Simulation summary

crystal; space group; system; lab value; method; result
Al2In; #59; lattice parameters set to Mg2In values; -; AM05+SOC; electronic DOS in a window of about ±0.2 eV centered on the Fermi energy 0.491 states/eV per atom
RbRhSe2; R-3m; on the lattice of CsRhSe2; -; HSE06 hybrid DFT; calculated bandgap energy 1.8 eV
zinc-blende BP; -; ε_[110] = +1%, uniaxial; unstrained BP (F-43m): volume 11.77 Å³/atom (diffraction); PBE0; atomic volume 12 Å³ per atom
CsBeAs; P4/nmm; -; -; WC; atomic volume 26 Å³ per atom
PdPt3Ni4Ge2Si2; I4mm; -; -; MACE-MPA-0 (machine-learned potential); atomic volume 13 Å³ per atom
LaPd2Ga3; P6/mmm; on the lattice of LaCu2Ga3; -; r2SCAN meta-GGA; electrical resistivity at 300 K 19 μΩ cm
PdAg3N; #221; -; -; OFR2; formation energy 0.4 eV atom⁻¹
MgSnN2; #156; -; -; PET-OMAD-S (machine-learned potential); bulk modulus 122 GPa
Nb2Mn3Ge; #166; -; -; mBEEF; total magnetic moment per atom 0.8 μB/atom
GeS2; #92; -; GeS2 (I-42d): volume 22.88 Å³/atom (diffraction); r2SCAN meta-GGA; atomic volume 24 Å³ per atom
BaNiSn3; #107; -; -; PBEsol+DMFT; "largest paramagnetic-state d-shell local moment at long times 0.044 Bohr magnetons; largest equal-time local magnetic moment of any d shell 0.942 Bohr magnetons; m*/m_band 1.096"
Be2Nb; #191; -; -; HISS; "C13 126.5 GPa; C33 335.3 GPa; C44 205.2 GPa; VRH Poisson's ratio 0.155; polycrystalline longitudinal sound velocity 8.457 km/s; polycrystalline transverse sound velocity 5.405 km/s"